Computed values

With PBE, we obtain for hexagonal YSbTe₄ (space group P-6m2) (P = 4.5 GPa) a volume of 30.2 Å³/atom.
Calculations on trigonal Pb₃S₂Se (space group P-3m1) (-1.6% (0001) biaxial strain) with LDA yield an energy relative to the unstrained cell of 3.762 meV/atom and a mean in-plane stress, positive in tension of -1.401 GPa.
Calculations on K5PS4Cl2 (space group Amm2) (on the lattice of Ag5PS4Cl2) with PBE yield a mean electron mass of 0.92 m_e.
Calculations on SrHg4S5 (space group R-3m) with PBEsol yield a density of states within about 0.2 eV of the Fermi level of 0.308 states/eV per atom.
With PET-OMAD-S (machine-learned potential), we obtain for trigonal InAl₂Sb₃ (space group P3m1) (+1.5% uniaxial strain parallel to [1-100]) (remark: without LO-TO splitting) a top optical phonon of 313 cm-1.
With PBE, we obtain for trigonal YIn₂N₃ (space group P-3m1) (fixed YSc₂N₃ cell) a calculated smallest direct gap of 1.216 eV.
With PET-OMAD-S+D3(BJ) (machine-learned potential), we obtain for tetragonal CaMgNH (space group I4₁md) (+0.75% (100) biaxial strain) an energy relative to the unstrained cell of 0.659 meV/atom and a mean in-plane stress, positive in tension of 1.107 GPa.
With PBE, we obtain for orthorhombic Li₂CdSiO₄ (space group C222₁) (+1.5% uniaxial strain parallel to [001]) (remark: doubtful) a hole mass (harmonic mean over directions) of 3.040 m_e.
With PBE, we obtain for orthorhombic AuSi₄ (space group Ccce) (remark: doubtful: it includes the strain energy of another functional's geometry) an energy of formation of 0.29 eV/atom.
With PBEsol, we obtain for AlIn3P4 (space group P-43m) (+2% uniaxial strain along [110]) (remark: without LO-TO splitting) a top optical phonon of 394 cm-1.
Calculations on orthorhombic K₂CrO₄ (space group Cmcm) (fixed Ag₂CrO₄ cell) with HSEsol yield a calculated smallest direct gap of 4.448 eV.
Experiment gives Sn (Fd-3m) a bulk modulus of 42.6 GPa (α (diamond cubic)). With rVV10, we obtain for α-Sn a bulk modulus of 35 GPa.
Calculations on cubic Cs₂PbGeI₆ (space group Fm-3m) with vdW-DF-cx yield a calculated band gap of 0.72 eV.
With PBEsol, we obtain for hexagonal ordered Ta₀.₅Nb₀.₅N (space group P-6m2) (+1.5% (0001) biaxial strain) a lattice constant a of 2.996 Å, a lattice constant c of 5.491 Å, a density of 11.74 g/cm³, a mean distance to the nearest neighbour of 2.206 Å, a shortest distance from N to its first shell of neighbours of 2.204 Å and a longest distance from N to its first shell of neighbours of 2.213 Å.
Calculations on triclinic CdHgZn₂S₄ (space group P1) (Cm configuration, 54% heteroatomic pairs) with PBEsol yield a lattice constant a of 3.937 Å, a lattice constant b of 6.908 Å, a lattice constant c of 6.843 Å, a density of 5.404 g/cm³ and a mean distance to the nearest neighbour of 2.373 Å.
Calculations on orthorhombic Sn₂PbSi (space group Pmm2) with TPSS (remark: doubtful) yield a density of states within about 0.2 eV of the Fermi level of 0.091 states/eV per atom.
Calculations on hexagonal ThRh₂ (space group P6₃/mmc) with PBEsol yield a lowest optical phonon at the zone centre (negative if imaginary) of 63.36 cm⁻¹.
With PBE, we obtain for tetragonal BaHI (space group P4/nmm) (+3.38% shear, axes [100] and [001]) a hole mass (harmonic mean over directions) of 0.676 m_e, an energy relative to the unstrained cell of 1.790 meV/atom and a shear stress of 0.561 GPa.
When Rh (Fm-3m) is measured, the C44 is 184 GPa (fcc, 300 K), the Poisson's ratio is 0.26 (fcc, 298 K, annealed), the longitudinal speed of sound is 6 km/s, the transverse speed of sound is 3465 m/s (polycrystal, 293 K) and the Debye temperature is 500 K (fcc, calorimetric, low-temperature limit). With PBEsol, we obtain for face-centered cubic Rh an elastic constant C44 of 201.1 GPa, a Poisson's ratio (Hill average) of 0.259, a longitudinal speed of sound in a polycrystal of 6.336 km/s, a transverse speed of sound in a polycrystal of 3.612 km/s and an elastic Debye temperature of 500.8 K.
Calculations on cubic NiMo₂ (space group Fm-3m) with PBE yield a volume of 15.8 Å³/atom.
With PBE, we obtain for tetragonal BaSnHf₂O₆ (space group P4/mmm) a calculated band gap of 3.19 eV.
Calculations on KLaSn2O6 (space group P4/mmm) (started as Cm) with r²SCAN yield a volume of 13.4 Å³/atom.
Calculations on Mg2Ag3In3 (space group P-6m2) (+2.4% biaxial strain in the (0001) plane) with SCAN yield a density of states within about 0.2 eV of the Fermi level of 0.287 states/eV per atom.
Calculations on tetragonal Pb₂SnHf₃O₉ (space group P4/mmm) with LAK (remark: doubtful) yield a mean electron mass of 0.30 m_e.
Calculations on monoclinic ZrTa₂Mo₃C₆ (space group P2/m) (ε_biax = +2.4% in the (001) plane, all other strains zero) with PBEsol yield a mean distance to the nearest neighbour of 2.200 Å, a shortest distance from C to its first shell of neighbours of 2.173 Å and a longest distance from C to its first shell of neighbours of 2.335 Å.
Calculations on monoclinic Li₃Co₂CuO₆ (space group C2/m) with SevenNet-0 (machine-learned potential) yield a volume of 8.5 Å³/atom.
With GFN1-xTB (tight binding), we obtain for rhombohedral Ti₃V₂N₅ (space group R-3m) (uniaxial ε_[0001] = +3%, ε_⊥ = 0) an energy relative to the unstrained cell of 8.090 meV/atom and a uniaxial stress, positive in tension of 8.313 GPa.
Calculations on trigonal Se (space group P3221) (-3.6% biaxial strain in the (10-10) plane) with PBE+D3(BJ) yield an energy relative to the unstrained cell of 12.99 meV/atom and a mean in-plane stress, positive in tension of -2.231 GPa.
With PET-MAD-S 1.6 (machine-learned potential), we obtain for monoclinic W₃Ag (space group P2/m) an energy of formation of 0.50 eV/atom.
With PW91, we obtain for tetragonal La₂ScAlO₆ (space group I4/m) a hole mass (harmonic mean over directions) of 0.946 m_e.
In experiments on BP (F-43m), the smallest direct gap is 4.25 eV (film, photo- and electroreflectance). With PBE0@PBE, we obtain for c-BP (+1.6% (001) biaxial strain) a calculated smallest direct gap of 4.677 eV.
With SevenNet-0 (machine-learned potential), we obtain for hexagonal NbFe₆Sn₆ (space group P6/mmm) an energy of formation of -0.01 eV/atom.